Computed values

IrNi₃GeSi₃ [Pm, No. 6] | LDA | density of states N(E) averaged over approximately E_F ± 0.2 eV: 0.274 states/eV per atom
La₂FeP₂Se [P-6m2, No. 187] | GGA-PBEsol | calculated bandgap energy: 0.00 eV
LiLaTi2O6 [P4/mmm] | SevenNet-l3i5 (machine-learned potential) | formation energy: -3.01 eV per atom
YAl₃O₆ [C2/m, No. 12], -0.75% isotropic strain within the (001) plane | MACE-MPA-0 (machine-learned potential) | E_strained − E_unstrained: 1.369 meV/atom | average in-plane stress (tensile positive): -2.527 GPa
GaIn₂P₃ [I-4m2, No. 119] | GGA-PBE | formation energy: -0.28 eV per atom
CdBeSeTe [P3m1, No. 156] | GGA-PBE | calculated minimum direct energy gap: 0.465 eV
MgGa₅P₄ [R3m, No. 160] | SevenNet-0 (machine-learned potential) | bulk modulus B_0: 56 GPa
TiBiFe₂O₆ [R3, No. 146], pressure: 3 GPa | SCAN | calculated bandgap energy: 0.00 eV
ordered ScInSe₀.₅Te₂.₅, 2D sheet | HSE (remark: doubtful: the step to a band edge, which was taken from another method's bands, may not hold here) | EA: 5.10 eV
FePCl [Pmn2₁, No. 31] | GGA-PBEsol | electron effective mass: 0.70 m₀
lead scandium niobate (Pb₂ScNbO₆) [Amm2, No. 38] | LDA+U | cell volume per atom: 13.4 Å^3/atom
In3PSb2 [I4/mmm] | PET-OMAD-S (machine-learned potential) | formation energy: 0.04 eV per atom
Ga₂NAs [P3m1, No. 156] | GGA-PBEsol | length of lattice vector a: 3.571 Å | lattice constant c: 6.024 Å | calculated density: 5.700 g cm⁻³ | average nearest-neighbor distance ⟨d_NN⟩: 2.090 Å
PrCoCdIn3 [Cmcm] | GGA-PBE | cell volume per atom: 22.8 Å^3/atom
InB₃P₄ [P-43m, No. 215], with the lattice vectors of GaB₃P₄ | MACE-MPA-0 (machine-learned potential) | bulk modulus B_0: 176 GPa
Hf₃Si₃N₈ [P-6, No. 174] | r²SCAN | electron effective mass: 0.44 m₀
vacancy-ordered double perovskite cesium hexaiodostannate | PET-OMAD-S (machine-learned potential) | cell volume per atom: 42.6 Å^3/atom [measured: volume 43.67 Å³/atom (293 K, diffraction)]
ordered CdS₀.₆Se₀.₄ [R3m, No. 160], -1.5% isotropic strain within the (11-20) plane | GGA-PBEsol | harmonic mean of the directional hole effective masses: 0.228 m₀ | E_strained − E_unstrained: 2.725 meV/atom | average in-plane stress (tensile positive): -1.089 GPa
ordered Sn₀.₅Ge₀.₅Se₂ [P-3m1, No. 164] | r²SCAN+D3(BJ) | length of lattice vector a: 3.712 Å | lattice constant c: 12.35 Å | calculated density: 5.716 g cm⁻³ | average nearest-neighbor distance ⟨d_NN⟩: 2.638 Å
2H-tungsten diselenide, +3% uniaxial deformation along [11-20], cell otherwise fixed | PBE+D3(BJ) | E_strained − E_unstrained: 10.14 meV/atom | tension-positive uniaxial stress: 5.313 GPa
Mg3SnSe2Te2 [Pmmm], +0.75% uniaxial strain along [001] | PET-OMAD-S (machine-learned potential) | cell volume per atom: 24.7 Å^3/atom
YScSi₂O₇ [C2/m, No. 12], C2-ordered, unlike-pair fraction 67% | GGA-PBE | electron effective mass: 2.07 m₀
LaYB6C6 [R3m] | GGA-PBE | density of states N(E) averaged over approximately E_F ± 0.4 eV: 0.192 states/eV per atom
CoNiCu [C2, No. 5], -4.5% isotropic strain within the (010) plane | GGA-PBEsol | calculated bandgap energy: 0.00 eV